Calculated properties

MACE-MPA-0 (machine-learned potential) run on RuCoNiSi6 [P3m1], -1.5% biaxial strain in the (0001) plane finished: elastic strain energy = 3.677 meV per atom, average of the two in-plane principal stresses (tension taken as positive) = -2.845 GPa
DFT-PBEsol run on Ta2VC3 [Immm], +2.4% biaxial strain in the (100) plane finished: average volume per atom = 10.7 A^3/atom
GFN1-xTB (tight binding) run on h-boron nitride, +2% biaxial strain in the (0001) plane finished: average volume per atom = 9.5 A^3/atom; vs experiment: unstrained BN (P63/mmc): volume = 9.04 Å³/atom (diffraction)
DFT-PBEsol run on rock salt NaCl [Fm-3m], on the lattice of AgCl finished: compression modulus = 38 GPa; vs experiment: unstrained NaCl (Fm-3m): bulk modulus = 23.8 GPa (302 K, ultrasonic)
LAK run on ScInAl2N4 [I-4], +1% biaxial strain in the (001) plane finished: calculated band-gap energy = 3.17 eV
MS2 run on B1 indium(III) nitride finished: average volume per atom = 12.6 A^3/atom; vs experiment: InN (P63mc): volume = 15.39 Å³/atom (diffraction)
DFT-r2SCAN run on HfZrMo2O8 [C222] finished: magnetization M = 0.33 μB/atom
DFT-PBEsol run on hexagonal dilithium peroxide finished: lowest ω_opt(Γ) (< 0 if imaginary) = 134.4 cm-1, one-third of the trace of the high-frequency dielectric tensor = 3.209, static refractive index n(0) averaged over directions = 1.791, optical birefringence (extraordinary minus ordinary) = 0.335
DFT-PBE run on BaAg2GeS4 [I-42m] finished: calculated band-gap energy = 0.57 eV; vs experiment: band gap = 2.02 eV (tetragonal)
PBE0 run on ScYAl4N6 [Cm] finished: calculated band-gap energy = 4.63 eV
rev-vdW-DF2 run on 2H-WTe2 [P63/mmc], +0.8% biaxial strain in the (0001) plane finished: average volume per atom = 25.8 A^3/atom
DFT-PBE run on zhangpeishanite (BaFCl), at 4.5 GPa finished: average volume per atom = 22.1 A^3/atom; vs experiment: BaFCl (P4/nmm) at ambient pressure: volume = 23.56 Å³/atom (diffraction)